Simulation summary

1. monoclinic PtMo [#11]: DFT-PBEsol λ 0.743, electronic MFP λ_e (T = 300 K) 3.422 nm
2. orthorhombic NbZrB4 [#71]: DFT-r2SCAN λ 0.391, electronic MFP λ_e (T = 300 K) 12.64 nm
3. monoclinic RhRu2 [#15], on the lattice of Ru2Ni: DFT-r2SCAN λ 0.332, electronic MFP λ_e (T = 300 K) 9.919 nm
4. Ta2W2CN3 [Pm]: DFT-r2SCAN λ 0.319, electronic MFP λ_e (T = 300 K) 8.671 nm
5. NbW [Cmme]: DFT-r2SCAN λ 0.365, electronic MFP λ_e (T = 300 K) 10.90 nm
6. cubic ZnTa3 [#223]: DFT-PBEsol (remark: doubtful) λ 2.236, electronic MFP λ_e (T = 300 K) 0.807 nm
7. orthorhombic Ti2NbZrN4 [#25], on the lattice of ZrNbW2N4: DFT-PBEsol λ 0.618, electronic MFP λ_e (T = 300 K) 3.313 nm
8. TaTiMo2 [C2/m], on the lattice of TaWMo2: DFT-PBEsol λ 0.734, electronic MFP λ_e (T = 300 K) 4.263 nm
9. monoclinic WVCN [#6]: DFT-r2SCAN (remark: doubtful) λ 0.071, electronic MFP λ_e (T = 300 K) 34.55 nm
10. orthorhombic AlScGe [#63]: DFT-r2SCAN λ 0.334, electronic MFP λ_e (T = 300 K) 11.11 nm
11. orthorhombic RuTa [#62]: DFT-r2SCAN λ 1.003, electronic MFP λ_e (T = 300 K) 2.295 nm
12. orthorhombic Al2PdZr [#63]: DFT-r2SCAN λ 0.326, electronic MFP λ_e (T = 300 K) 8.491 nm
13. Ti3Mo5 [C2]: DFT-r2SCAN λ 0.519, electronic MFP λ_e (T = 300 K) 4.813 nm
14. orthorhombic HfZr2N3 [#71]: DFT-r2SCAN λ 0.846, electronic MFP λ_e (T = 300 K) 4.625 nm
15. orthorhombic Co2NbB4 [#71]: DFT-r2SCAN λ 0.149, electronic MFP λ_e (T = 300 K) 18.65 nm
16. CaInGe [C2/m]: DFT-r2SCAN λ 0.661, electronic MFP λ_e (T = 300 K) 6.613 nm
17. cubic InAgAuMg [#216], on the lattice of MgIrAgIn: DFT-r2SCAN λ 0.293, electronic MFP λ_e (T = 300 K) 24.45 nm
18. orthorhombic CuCd5 [#47], on the lattice of Ag5Cu: DFT-r2SCAN λ 0.293, electronic MFP λ_e (T = 300 K) 23.00 nm
19. FeB-type titanium monosilicide [#62], -0.5% biaxial strain in the (001) plane: DFT-PBEsol λ 0.113, electronic MFP λ_e (T = 300 K) 16.20 nm
20. orthorhombic NiPtMo2 [#25]: DFT-r2SCAN λ 0.397, electronic MFP λ_e (T = 300 K) 5.059 nm
21. W2C [Pnnm]: DFT-r2SCAN λ 0.798, electronic MFP λ_e (T = 300 K) 3.846 nm
22. cubic Cd2Ir [#225]: DFT-r2SCAN λ 0.145, electronic MFP λ_e (T = 300 K) 26.80 nm
23. RuB2-type osmium diboride: DFT-PBEsol λ 0.469, electronic MFP λ_e (T = 300 K) 6.665 nm [experiment: electron–phonon coupling constant = 0.41 (orthorhombic, ceramic, by McMillan's formula, heat capacity and Tc)]
24. orthorhombic Mo2N (dimolybdenum nitride) [#59]: DFT-PBEsol λ 0.400, electronic MFP λ_e (T = 300 K) 6.032 nm
25. LaZnGa [Ima2], on the lattice of LaZnAl: DFT-PBEsol λ 0.275, electronic MFP λ_e (T = 300 K) 6.627 nm
26. orthorhombic AlAuCaSr [#38], on the lattice of SrCaAuZn: DFT-PBEsol λ 0.498, electronic MFP λ_e (T = 300 K) 4.656 nm
27. VWIrPt [Pmmm], on the lattice of VWIrNi: DFT-PBEsol λ 0.298, electronic MFP λ_e (T = 300 K) 12.27 nm
28. cubic NiSi2 (nickel disilicide) [#225]: DFT-r2SCAN λ 0.275, electronic MFP λ_e (T = 300 K) 13.93 nm
29. Cu (copper), +5.4% shear strain between [001] and [110]: DFT-PBEsol λ 0.122, electronic MFP λ_e (T = 300 K) 40.46 nm [experiment: unstrained Cu (Fm-3m): electron–phonon coupling constant = 0.08 (femtosecond pump-probe reflectivity)]
30. orthorhombic GaMoHf [#74]: DFT-r2SCAN λ 0.457, electronic MFP λ_e (T = 300 K) 4.817 nm
31. orthorhombic AlW5 [#65]: DFT-r2SCAN λ 1.460, electronic MFP λ_e (T = 300 K) 2.880 nm
32. orthorhombic IrLa2 [#58]: DFT-PBEsol λ 0.490, electronic MFP λ_e (T = 300 K) 3.965 nm